DFT results

GGA-PBE gives monoclinic Al12As9SbP2 (Pm, no. 6) a mean distance from Sb to its 4 nearest neighbours of 2.624 Å and a mean distance from P to its 4 nearest neighbours of 2.413 Å.

RPBE gives a neutral Ir vacancy in rutile iridium oxide (24-atom simulation cell) a density of states within about 0.4 eV of the Fermi level of 0.543 states/eV per atom.

GGA-PBEsol predicts that rhombohedral Pd2AuCu3Sn6 (R3, no. 146) has a density of states within about 0.4 eV of the Fermi level of 0.346 states/eV per atom.

PBEsol0 gives orthorhombic InGaAsSb (Pmn21, no. 31) (remark: doubtful: the step to a band edge, which was taken from another method's bands, may not hold here) a calculated band gap of 0.00 eV.

GGA-PBEsol gives a (010) film of Ti2GaSi (film thickness ~10 Å, plane indexed on the ordered lattice) (remark: doubtful: a missing or small moment may come from starting with too little spin, or none) a density of states within about 0.2 eV of the Fermi level of 1.082 states/eV per atom.

GGA-PBEsol predicts that LaIr3 (C2/m) has a density of states within about 0.4 eV of the Fermi level of 0.864 states/eV per atom.

r2SCAN meta-GGA gives Nb2AsP (Imm2) (remark: doubtful: it includes the strain energy of another functional's geometry) an energy of formation of -0.95 eV/atom.

DFT-LDA gives an As-for-Ge substitution in rhombohedral GeSi7 (R3m, no. 160) (+1% biaxial strain in the (0001) plane (cubic {111}), 1 in 4 substituted) a substitution energy of 0.31 eV.

r2SCAN+rVV10 gives hexagonal tantalum nitride (P63/mmc, no. 194) a density of states within about 0.2 eV of the Fermi level of 0.236 states/eV per atom and a mean Fermi velocity of 5.118 10⁵ m/s.

PBE+D3(BJ) predicts that a sheet of monoclinic Bi2Sb2Se3Te3 (Cm, no. 8) (2-layer stack) has a cleavage energy of 0.47 J/m2.

rev-vdW-DF2 gives a sheet of TaS2 (R-3m) (4 layers) a work function of 5.20 eV. In the lab, TaS2 (P63/mmc) shows a work function of 5.6 eV.

WC predicts that a sheet of monoclinic AlNbN2Br2 (Pm, no. 6) (1 ML) (remark: doubtful: it includes the strain energy of another functional's geometry) has an energy of formation of -0.93 eV/atom.

GGA-PBE gives the neutral O self-interstitial in zincite (zinc oxide) (36-atom simulation cell) a largest shift of a host atom of 0.692 Å.

GGA-PBEsol predicts that a neutral interstitial Li atom in B1 lead sulfide (supercell of 32 atoms, under lead-rich conditions) (remark: doubtful: it includes the strain energy of another functional's geometry) has a defect formation energy of -0.64 eV.

MACE-MPA-0 (machine-learned potential) predicts that rhombohedral SrCaBr2Cl2 (R3m, no. 160) (remark: doubtful: the cell and its end members may not have kept one structure) has an energy of mixing from SrCaCl4 and SrCaBr4 in the R-3m structure of 9.965 meV/atom.

rev-vdW-DF2 predicts that a neutral W-on-Te antisite (site 1 of 4) in trigonal WMoSeSTe2 (P3m1, no. 156) (36-atom supercell, referenced to the pure elements) has a defect formation energy of 4.38 eV.